Calculated properties

SevenNet-l3i5 (machine-learned potential) run on B4CoFeNi2 (Pm) finished: lowest Γ-point phonon frequency excluding acoustic modes (imaginary reported as negative) = 128.5 1/cm
DFT-PBE run on Cr2SiO4 (Fddd), +3% uniaxial strain along [001] finished: maximum spin magnetic moment on a single atom = 2.776 μ_B, strain energy = 7.728 meV atom⁻¹, σ_uniaxial (tensile > 0) = 7.601 GPa
DFT-PBEsol run on K3NbO9Ta2 (P4/mmm) finished: ΔH_f = -2.69 eV/atom
DFT-PBEsol run on HfO9Sr3Ti2 (P4/mmm), uniaxial strain ε = -2.4% along [001] (remark: doubtful) finished: orientationally averaged effective hole mass (harmonic average) = 1.205 mₑ
DFT-PBE run on DyNiSn4 (Cmmm) finished: cell volume per atom = 23.6 Å3/atom
PET-MAD-S 1.6 (machine-learned potential) run on zinc-blende GaP (F-43m) finished: G_H = 49.70 GPa, Hill-averaged Young's modulus = 123.0 GPa, total energy with respect to the Pa-3 structure = -186.3 meV atom⁻¹, Poisson's ratio (Voigt–Reuss–Hill average) = 0.237, theoretical Vickers hardness (H_v, empirical model) = 7.505 GPa, longitudinal wave velocity of the polycrystalline aggregate = 5.909 km s⁻¹ [expt.: shear modulus = 55.3 GPa (isotropic average of measured elastic constants), Young's modulus = 140 GPa, Poisson's ratio = 0.244 (isotropic average of measured elastic constants), Knoop hardness = 964 kgf/mm² (zincblende), longitudinal speed of sound = 6.32 km/s (298 K)]
DFT-PBEsol run on BiNi3Si5 (P3m1) finished: cell volume per atom = 15.1 Å3/atom
DFT (LDA) run on MgZn (P-6m2) finished: lattice parameter a = 2.998 Å, unit cell dimension c = 4.371 Å, crystal density = 4.378 g/cm3, mean nearest-neighbour (NN) spacing = 2.788 Å, shortest bond length from Zn to its first coordination sphere = 2.788 Å, largest Zn–ligand distance in the first coordination shell = 2.998 Å
TPSS run on Co3MnNi3Pt (P-4m2) (remark: doubtful: it includes the strain energy of another functional's geometry) finished: ΔH_f = -0.01 eV/atom
DFT-PBE run on YCu2Lu (Fm-3m) finished: stiffness matrix element C44 = 37.25 GPa, Poisson's ratio (Voigt–Reuss–Hill average) = 0.289, longitudinal wave velocity of the polycrystalline aggregate = 3.943 km s⁻¹, shear sound speed (polycrystalline) = 2.149 km s⁻¹, Debye characteristic temperature from elastic data = 260.9 K
DFT-PBEsol run on gamma-N4Si3 (Fd-3m), +1.5% (001) biaxial strain finished: electron effective mass = 0.38 mₑ [expt.: N4Si3 (amorphous): electron mass = 0.5 m_e (film, approximate value)]
DFT-PBEsol run on BaHfO6Ti2 (P4/mmm) finished: electronic DOS in a window of about ±0.2 eV centered on the Fermi energy = 0.472 states/eV per atom
DFT-PBE run on Br3Cl3LaY (P-6), +1.5% (0001) biaxial strain (remark: doubtful) finished: electron effective mass = 3.16 mₑ
MACE-MPA-0 (machine-learned potential) run on GaAl5N3P3 (P3m1) finished: cell volume per atom = 15.2 Å3/atom
MACE-MPA-0 (machine-learned potential) run on HfTaGe2 (P4/mmm) finished: cell volume per atom = 18.7 Å3/atom
DFT-PBEsol run on O6TeW (Pmm2) finished: crystal density = 6.180 g/cm3, mean nearest-neighbour (NN) spacing = 1.895 Å, lattice parameter a = 3.799 Å, unit-cell parameter b = 7.585 Å, unit cell dimension c = 3.799 Å, ⟨d_NN⟩ (Te site, 5-fold coordination) = 1.900 Å
PET-OMat-S+D3(BJ) (machine-learned potential) run on HfZrS2Se2, sheet, +2% biaxial strain in its plane finished: strain energy = 8.100 meV atom⁻¹, average in-plane stress (tensile positive) = 1.603 N/m
DFT-PBEsol run on Mg3Cd5O8 (Pm) finished: electron effective mass = 0.16 mₑ
DFT-PBE run on CdCu4MgO6 (Cm) finished: maximum spin magnetic moment on a single atom = 0.285 μ_B
DFT-PBE run on CN3Nb4 (P3m1), -1.5% (0001) biaxial strain finished: electronic DOS in a window of about ±0.2 eV centered on the Fermi energy = 0.357 states/eV per atom, strain energy = 5.503 meV atom⁻¹, mean in-plane stress (negative in compression) = -4.514 GPa
MACE-MPA-0+D3(BJ) (machine-learned potential) run on La2Cl3I3 (Amm2) finished: lowest Γ-point phonon frequency excluding acoustic modes (imaginary reported as negative) = 48.78 1/cm
MACE-MPA-0 (machine-learned potential) run on Na2ZnGeO4 (Pmm2) finished: lowest Γ-point phonon frequency excluding acoustic modes (imaginary reported as negative) = -316.6 1/cm
GLLB-SC run on YScGaN3 (Imm2), at 10 GPa finished: electron effective mass = 0.41 mₑ
DFT-PBEsol run on HfNbO8Zr2 (Pmm2), uniaxial strain ε = -1.5% along [100] (remark: doubtful) finished: electronic DOS in a window of about ±0.4 eV centered on the Fermi energy = 0.259 states/eV per atom
RPBE run on GeSiSn2 (P3m1), at 4.5 GPa finished: lowest Γ-point phonon frequency excluding acoustic modes (imaginary reported as negative) = 35.96 1/cm
DFT-PBEsol run on HLiO6P2 (R32) finished: lattice parameter a = 4.446 Å, unit cell dimension c = 11.82 Å, crystal density = 4.085 g/cm3, mean nearest-neighbour (NN) spacing = 1.643 Å
DFT-HSE06 run on WSeTe, sheet, +0.5% biaxial strain in its plane finished: calculated E_gap = 1.91 eV
PBEsol+SOC run on CdH2O2, free-standing 2D crystal finished: electron affinity χ = 2.10 eV
WC run on cubic double perovskite BiCs2F6Na finished: orientationally averaged effective hole mass (harmonic average) = 5.781 mₑ
SevenNet-l3i5 (machine-learned potential) run on Ge4S3Se5 (C2), +2% biaxial strain in the (001) plane, other dimensions held finished: strain energy = 3.019 meV atom⁻¹, mean in-plane stress (negative in compression) = 0.832 GPa
GW (G0W0 from PBE) run on Al4As3P (Amm2) finished: calculated lowest direct bandgap = 2.014 eV
DFT-PBE run on Cl6CsKTe (F-43m), +3% (111) biaxial strain finished: lattice parameter a = 10.71 Å, crystal density = 2.770 g/cm3, mean nearest-neighbour (NN) spacing = 2.795 Å, shortest bond length from Cs to its first coordination sphere = 3.721 Å, largest Cs–ligand distance in the first coordination shell = 3.849 Å, strain along the (111) plane normal = -1.702 %